At the PBE level, Ti₂Ag (I4/mmm) (remark: doubtful: it includes the strain energy of another functional's geometry) shows a formation energy of -0.05 eV/atom. In the lab, Ti2Ag (I4/mmm) shows a formation enthalpy of -6.901 kJ/mol (powder, direct synthesis calorimetry).
At the PBE level, ordered Pd₂Si₀.₅Ge₀.₅ (P6̄m2) (remark: doubtful: it includes the strain energy of another functional's geometry) shows a formation energy of -0.36 eV/atom.
According to WC, Li3Mg5 (P3m1) (remark: doubtful: it includes the strain energy of another functional's geometry) has a formation energy of -0.02 eV/atom.
According to MACE-MPA-0 (machine-learned potential), PbTiO₂Se (Pmm2) (remark: doubtful: it includes the strain energy of another functional's geometry) has a formation energy of -1.76 eV/atom.